Computed values

Formula; Space group; Case; Functional; Remark; Result; lab value
MgZn3S2Se2; P3m1; (11-20) surface, 8.0 Å film; PBEsol+D3; -; electron affinity 3.37 eV; -
Hf2TiN3; C2/m; (100) surface, 6.6 Å film; r2SCAN meta-GGA; -; calculated energy gap 0.00 eV; -
NbW2MoSe8; Pmm2; antimony-on-selenium substitution (Sb_Se) (next to 2 Nb and 1 W), 6.25% Sb doping; DFT-LDA; doubtful: the average over energy may be far from the value at the Fermi level itself, and can even change the other way; density of states within about 0.4 eV of the Fermi energy 0.285 states/eV per atom; -
MoAs2; I4/mmm; (100) surface, 5.0 Å film; GGA-PBEsol; -; "mean nearest-neighbour (NN) spacing 2.450 Å; height difference between the highest and lowest nuclei in the film 3.649 Å; shortest interatomic distance 2.242 Å"; -
MoRu3; P63/mmc; (0001) surface, 10.7 Å film; r2SCAN meta-GGA; -; E_vac − E_F 4.61 eV; -
Fe2As (diiron arsenide); P4/nmm; -; GGA-PBEsol; -; cell volume per atom 12.3 Å³/atom; volume = 13.10 Å³/atom (diffraction)
ordered In0.75Al0.25As0.25P0.5Sb0.25; Ima2; -; DFT-LDA; doubtful: the gap is so narrow that the bands may be inverted; hole effective mass (harmonic mean over directions) 0.078 m_e; -
MnP-type chromium phosphide; Pnma; -; GGA-PBEsol; -; heat of formation -0.65 eV/atom; formation enthalpy = -124 kJ/mol (give or take 0.044, at 298 K, by chemical transport)
Zr (zirconium); Fm-3m; -; r2SCAN meta-GGA; -; "unit-cell parameter a 4.536 Å; mass density 6.492 g/cm³; mean nearest-neighbour (NN) spacing 3.207 Å; shortest interatomic distance 3.207 Å"; Zr (hcp, P63/mmc): density = 6.53 g/cm³ (293 K)
PtPdSi2(010) slab; P2_1/m; 3.6 Å thick film; DFT-LDA; -; surface energy σ 1.52 J m⁻²; -
Mg2Zn(001) slab; C2/m; 21.3 Å thick film; GGA-PBEsol; -; "mean nearest-neighbour (NN) spacing 2.750 Å; height difference between the highest and lowest nuclei in the film 19.75 Å; shortest interatomic distance 2.600 Å"; -
InGaAlSb3(010) slab; Cm; 19.9 Å thick film; PBE+D3; -; calculated minimum direct energy gap 0.622 eV; -